With DFT-PBEsol, we obtain for SbInNi2O6 in R3 (+2% biaxial strain in the (0001) plane) a net spin moment of 0.00 μ_B/atom.

With DFT-PBE, we obtain for CsCrP$_2$Te$_7$ in C2, no. 5 (+2% [100] uniaxial strain, lateral dimensions fixed) a net spin moment of 0.27 μ_B/atom.

Calculations on Fe$_5$CoPtNi in P4/mmm, no. 123 with DFT-r2SCAN yield a net spin moment of 2.10 μ_B/atom.

With DFT-PBE, we obtain for SrNi2C2 in Fddd a net spin moment of 0.00 μ_B/atom.

Calculations on WTiV$_2$O$_8$ in Pm, no. 6 ([010]–[001] shear strain: +3.6%) with DFT-PBE yield a net spin moment of 0.27 μ_B/atom.

When Fe0.25Pt0.75 (alloy, Fm-3m) is measured, the saturation moment per atom is 0.94 μB (4.2 K, magnetization). Calculations on L12 Pt$_3$Fe with r2SCAN+rVV10 yield a net spin moment of 1.16 μ_B/atom.

Calculations on Hf$_3$V$_2$Se$_{10}$ in P$\bar{3}$m1, no. 164 ((0001) biaxial strain, ε = -3%) with PBE+D3(BJ) (remark: doubtful) yield a net spin moment of 0.14 μ_B/atom.

Calculations on Eu$_3$Pd$_4$In$_4$ in I$\bar{4}$3m, no. 217 with DFT-PBEsol yield a net spin moment of 1.91 μ_B/atom.

Calculations on EuAu3Al7 in R-3c with PBE+U yield a net spin moment of 0.65 μ_B/atom.

With DFT-r2SCAN, we obtain for Li4BiCo3O8 in C2/m a net spin moment of 0.25 μ_B/atom.

With DFT-PBE, we obtain for TiVI$_6$ in P$\bar{3}$1m, no. 162 (uniaxial [0001] strain of +0.5%) a net spin moment of 0.32 μ_B/atom.

Calculations on FeCoB in Fmmm, no. 69 with DFT-PBEsol yield a net spin moment of 0.91 μ_B/atom.

With revPBE, we obtain for L12 Fe$_3$Pd a net spin moment of 2.14 μ_B/atom.

Calculations on FeNO$_4$ in Cmcm, no. 63 with PBE+U yield a net spin moment of 0.00 μ_B/atom.

With DFT-r2SCAN, we obtain for Fe$_3$PtB$_4$ in Imm2, no. 44 a net spin moment of 0.79 μ_B/atom.

Calculations on AgCrGeO4 in P6222 with PBE+U yield a net spin moment of 0.43 μ_B/atom.